r2SCAN+rVV10 run on MnFe11Ir4 in #221 finished: net spin moment = 2.4 μB per atom
BEEF-vdW run on ordered Hf0.5Zr0.5TiPd in #139, I4/mmm ordering, 80% unlike pairs (remark: doubtful: it includes the strain energy of another functional's geometry) finished: configurational energy relative to the ordered I4/mmm structure containing 100% unlike pairs = 0.171 meV per atom
LDA run on Hf5Mn4Ru in #123 finished: net spin moment = 0.0 μB per atom
r2SCAN run on ordered In0.5Ga0.5As0.75Sb0.25 in #8 finished: a-axis length = 14.17 Å, lattice parameter b = 4.242 Å, lattice parameter c = 7.363 Å, D_calc = 5.454 g cm⁻³, average nearest-neighbor distance ⟨dNN⟩ = 2.555 Å, angle β between the conventional lattice vectors a and c = 99.97 degrees
PBEsol+D3(BJ)-ATM run on CaOF in #12, +3.6% (001) biaxial strain (remark: doubtful) finished: hole effective mass (harmonic mean over directions) = 7.703 mₑ
PBEsol run on Hf2ZrGe2 in #127, with the lattice vectors of Hf2VGe2 finished: single-crystal elastic constant C33 = 268.8 GPa, single-crystal elastic constant C44 = 131.3 GPa, VRH Poisson's ratio = 0.265, isotropic aggregate VP = 5.543 km/s, aggregate shear-wave velocity VS = 3.137 km/s, Debye temperature ΘD from the average sound velocity = 405.2 K
r2SCAN-L run on PbS in #186, -1% (0001) biaxial strain finished: computed Eg^dir = 0.683 eV; vs lab value: unstrained PbS (rocksalt, Fm-3m): smallest direct gap = 0.41 eV (300 K, direct)
PBEsol+DMFT run on CoPdFe in Imm2 finished: computed band gap Eg = 0.0 eV
PBEsol run on GdMnRuSi2 in #119 finished: D_calc = 7.678 g cm⁻³, average nearest-neighbor distance ⟨dNN⟩ = 2.513 Å, a-axis length = 3.963 Å, lattice parameter c = 10.17 Å, ⟨dNN⟩ (Si site, 5-fold coordination) = 2.394 Å
r2SCAN run on Si7C in #25, with the lattice vectors of Ge7C (remark: doubtful: the gap is so narrow that the bands may be crossed or inverted) finished: computed Eg^dir = 0.050 eV
PBEsol run on LaIrSbO6 in #163 finished: mean density of states in a window of roughly ±0.4 eV centred on EF = 0.487 states/eV per atom, spin polarization near the Fermi level = -39.58 %, largest on-site spin moment = 0.621 μ_B, configurational energy (P312 ordering taken as zero) = 0.367 meV per atom
rVV10 run on CI3F3Ge in C2/m finished: volume = 29 A^3/atom
r2SCAN run on C40 TiSi2 in #180, +2% (10-10) biaxial strain, out-of-plane dimension fixed finished: mean density of states in a window of roughly ±0.2 eV centred on EF = 0.384 states/eV per atom, strain energy = 13.74 meV per atom, mean in-plane normal stress in the tension-positive convention = 7.565 GPa
PBEsol run on Rb2TiF5 in #123 finished: volume = 19 A^3/atom
HSE06 run on Mn3Ge in #223, with the lattice vectors of Mo3Ge finished: incompressibility = 106 GPa; vs lab value: unstrained Mn3Ge (hexagonal, P63/mmc): bulk modulus = 66 GPa (resonant ultrasound spectroscopy)
PBEsol+SOC run on Ti3MnS6 in R-3 finished: mean density of states in a window of roughly ±0.2 eV centred on EF = 0.439 states/eV per atom, largest on-site spin moment = 2.808 μ_B, magnitude of the largest atomic orbital magnetic moment = 0.016 μ_B
vdW-DF-cx run on orthorhombic ZnSiN2 in Pna21 finished: computed band gap Eg = 3.5 eV
evGW0@r2SCAN run on ordered GaAs0.4Sb0.6 in #119, +1.6% uniaxial strain parallel to [110] finished: computed Eg^dir = 0.874 eV
HSE06 run on SnGeO4 in Cmmm, +1.2% biaxial strain in the (100) plane finished: computed band gap Eg = 2.7 eV
r2SCAN-L run on RuPt in Pm-3m finished: volume = 15 A^3/atom
PET-OMAD-S (machine-learned potential) run on In5AlN3P3 in #156 finished: incompressibility = 90 GPa
PBEsol run on coesite (SiO2) finished: hole effective mass (harmonic mean over directions) = 3.560 mₑ
OFR2 run on CoNi5 in #12 finished: net spin moment = 0.8 μB per atom
TPSSh run on K3SbO4 in #218, -4.5% (001) biaxial strain finished: computed band gap Eg = 4.1 eV
LDA run on Ag2ZnBr2I2 in #1 finished: hole effective mass (harmonic mean over directions) = 0.451 mₑ
r2SCAN run on SrCd5Bi4 in #164 finished: a-axis length = 4.758 Å, lattice parameter c = 15.84 Å, D_calc = 7.944 g cm⁻³, average nearest-neighbor distance ⟨dNN⟩ = 3.058 Å, minimum first-shell coordination distance d_min of Cd = 2.982 Å, maximum distance from Cd to its first-shell neighbors = 3.317 Å
r2SCAN+rVV10 run on PbBi2S4 in #166 finished: computed band gap Eg = 1.1 eV
PBEsol run on Co3Ru4Cu5 in #156 (remark: without LO-TO splitting) finished: highest Γ-point phonon frequency = 305 1/cm
PBE0 run on β-BaCu2S2, +1.5% strain along [110], no Poisson relaxation finished: computed Eg^dir = 1.640 eV; vs lab value: unstrained BaCu2S2 (α, Pnma): band gap = 2.3 eV
PBEsol run on HfMn2AsP in I4mm finished: mean density of states in a window of roughly ±0.4 eV centred on EF = 0.813 states/eV per atom, configurational energy (P4/mmm ordering taken as zero) = -5.590 meV per atom
SevenNet-0 (machine-learned potential) run on IrCo12Ga3 in #123 finished: Hill shear modulus = 57.73 GPa, Young's modulus (Voigt–Reuss–Hill average) = 156.9 GPa, single-crystal elastic constant C11 = 220.8 GPa, single-crystal elastic constant C12 = 162.8 GPa, single-crystal elastic constant C13 = 169.2 GPa, single-crystal elastic constant C33 = 227.0 GPa
RPA@r2SCAN run on LiPtNiGa in F-43m (remark: doubtful: it includes the strain energy of another functional's geometry) finished: E_form = -0.6 eV/atom